First-principles data

Calculations on a nanosheet of Ga4SeS3 (+0.8% uniaxial strain in its plane, at right angles to a shortest lattice vector) with r2SCAN meta-GGA yield an electron effective mass m* of 0.21 m_0.
Calculations on GdInO3 (P63cm) with PBE+U yield a formation energy per atom of -2.9 eV per atom.
With revPBE, we obtain for MoW4N5 (P-6m2) (+1% uniaxial strain along [0001]) a density of states within about 0.2 eV of the Fermi energy of 0.569 states/eV per atom.
With rev-vdW-DF2, we obtain for PbSiP2 (R3m) (at 1 GPa) a length of lattice vector a of 3.737 angstrom, a c-axis lattice parameter of 25.19 angstrom, a D_calc of 4.861 g/cm³, an avg. NN distance rNN of 2.350 angstrom, a shortest Si–X distance (X in the first shell) of 2.204 angstrom and a longest Si bond length in the first coordination shell of 2.353 angstrom.
Calculations on SrGeCO (P3m1) with r2SCAN+rVV10 yield a density of states within about 0.2 eV of the Fermi energy of 0.934 states/eV per atom and a mean Fermi speed of 2.035 10⁵ m/s.
Calculations on Mo3WO12 (Pm) (+2% uniaxial strain along [100]) with rVV10 yield an average volume per atom of 13 Å³ per atom.
With PET-OMAD-S+D3(BJ) (machine-learned potential), we obtain for a nanosheet of V2O5 (+2.4% uniaxial strain along a shortest lattice vector, other dimensions held) an energy difference ΔE with respect to the unstrained lattice of 4.521 meV atom⁻¹ and a 2D uniaxial stress σ (positive in tension) of 2.150 N/m.
With DFT (PBEsol), we obtain for MoHfN2 (P-6m2) a length of lattice vector a of 2.929 angstrom, a c-axis lattice parameter of 5.765 angstrom, a D_calc of 11.73 g/cm³, an avg. NN distance rNN of 2.189 angstrom, a shortest Mo–X distance (X in the first shell) of 2.156 angstrom and a longest Mo bond length in the first coordination shell of 2.156 angstrom.
With B3LYP, we obtain for Al4PAs2Sb (R3m) a calculated minimum direct band gap of 1.983 eV.
When YSe (Fm-3m) is measured, a = 5.71 Å (rock-salt). Calculations on rocksalt YSe with r2SCAN meta-GGA yield a length of lattice vector a of 5.759 angstrom, a D_calc of 5.837 g/cm³, an avg. NN distance rNN of 2.880 angstrom, a shortest Y–X distance (X in the first shell) of 2.880 angstrom and a longest Y bond length in the first coordination shell of 2.880 angstrom.
With PBE+U, we obtain for InNi2Sb3O8 (Ama2) a length of lattice vector a of 6.471 angstrom, a cell parameter along the b axis of 11.80 angstrom and a c-axis lattice parameter of 11.60 angstrom.
Calculations on SnSi3O8 (P3m1) with DFT-LDA yield a calculated energy gap of 3.2 eV.
With PBE+U, we obtain for NbBiLi2O6 (R-3) an average volume per atom of 12 Å³ per atom.
With GFN1-xTB (tight binding), we obtain for W3SnS5Se3 (P3m1) (-4.5% uniaxial strain along [11-20]) (remark: doubtful: it relaxed to a cell whose proportions differ from the given one's by over 8%) a calculated energy gap of 0.0 eV.
Measurements on MgCl2 (P-3m1) find a volume of 22.68 Å³/atom (diffraction). Calculations on MgCl2 (Pmma) with PBE+D3(BJ) yield an average volume per atom of 23 Å³ per atom.
Calculations on MgBa3Si8 (Cmmm) with DFT (PBEsol) yield a formation energy per atom of -0.2 eV per atom.